Simulation summary

At the r2SCAN level, Pt2Ge (space group P63/mmc) (at 4.5 GPa) shows a lattice parameter along the a axis of 4.172 angstrom, a c of 6.092 angstrom, a ρ of 16.74 g/cm^3, a mean NN distance of 2.556 angstrom and a first-shell ⟨d⟩ at the Pt site of 2.828 angstrom. According to rev-vdW-DF2, SrFeCO2 (space group P4/mmm, #123) has a density of states within about 0.2 eV of the Fermi energy of 0.376 states/eV per atom, a near-EF spin polarization of -4.17 % and a largest on-site spin moment of 1.963 Bohr magnetons. At the r2SCAN level, Li2TiF6 (space group P42/mnm, #136) (-1.5% uniaxial deformation along [100]) (remark: without LO-TO splitting) shows a maximum zone-center phonon frequency (no LO-TO splitting) of 711 1/cm. According to r2SCAN, FePI (space group Pmn21) has a mean atomic volume of 18 A^3/atom. At the PBE level, Y2Sc3AlN6 (space group C2/m, #12) (under 10 GPa pressure) shows a mean atomic volume of 12 A^3/atom. According to HSE06@PBE, TaNbO5 (space group Cm, #8) (-2.25% (001) biaxial strain, out-of-plane dimension fixed) has a calculated minimum direct energy gap of 5.001 eV. According to AM05, In2GaBAs4 (space group I-4) has a calculated minimum direct energy gap of 0.636 eV. According to HSE06@PBE, Cd2SeTe (space group P3m1, #156) (under 2 GPa pressure) has a calculated band gap Eg of 1.1 eV. According to MACE-MPA-0 (machine-learned potential), Mo6NiSe8 (space group R-3, #148) has a lowest zone-center optical phonon frequency (negative if imaginary) of -100.2 1/cm. According to PBE, YAl2N3 (space group Cmc21, #36) has a directionally averaged hole effective mass (harmonic mean) of 1.277 m0. At the PBE0 level, GaB3P4 (space group P-43m, #215) shows a calculated minimum direct energy gap of 1.959 eV. According to SevenNet-l3i5 (machine-learned potential), Na2KSe3 (space group Amm2, #38) has a formation energy of -0.9 eV atom⁻¹. According to PBEsol, Ni4GeSi (space group P-6m2, #187) has a formation energy of -0.4 eV atom⁻¹. According to PBEsol, Ni2CuAl2 (space group I4/mmm) has a mean atomic volume of 12 A^3/atom. According to PBEsol, MnP-type PtSi has a mean atomic volume of 15 A^3/atom. When it is measured, the volume is 14.95 Å³/atom (diffraction). According to SevenNet-0 (machine-learned potential), Cs2Sc2SO3 (space group R-3m, #166) has a formation energy of -2.5 eV atom⁻¹. According to PBE, Cs4ZnCl6 (space group Im-3m, #229) has a calculated minimum direct energy gap of 4.121 eV. According to PBEsol, CuAl2 (space group I4/mmm, #139) (lattice parameters set to RuAl2 values) has a mean NN distance of 2.577 angstrom and a mean Cu-site bond distance (CN = 14) of 2.776 angstrom. According to CHGNet 0.3.0 (machine-learned potential), Li2SnO2 (space group P-3m1) has a shear modulus (VRH average) of 36.21 GPa, a Young's modulus (Voigt–Reuss–Hill average) of 94.71 GPa, a stiffness matrix element C11 of 118.4 GPa, a stiffness matrix element C12 of 64.75 GPa, a stiffness matrix element C13 of 58.22 GPa and a stiffness matrix element C33 of 141.6 GPa. At the LDA level, a sheet of ReSeTe shows a density of states within about 0.2 eV of the Fermi energy of 0.900 states/eV per atom. According to GFN1-xTB (tight binding), an atomically thin sheet of Mo2Se3S (remark: without LO-TO splitting) has a maximum zone-center phonon frequency (no LO-TO splitting) of 356 1/cm. According to MACE-MPA-0 (machine-learned potential), rutile SnO2 (-3% uniaxial deformation along [001]) has a lowest zone-center optical phonon frequency (negative if imaginary) of 108.2 1/cm. According to PET-OMat-S (machine-learned potential), LaYO3 (space group P3m1, #156) (under 10 GPa pressure) has a mean atomic volume of 14 A^3/atom. According to PET-MAD-S 1.6+D3(BJ) (machine-learned potential), MgSnO2 (space group P4mm, #99) (under 4 GPa pressure) has a mean atomic volume of 15 A^3/atom.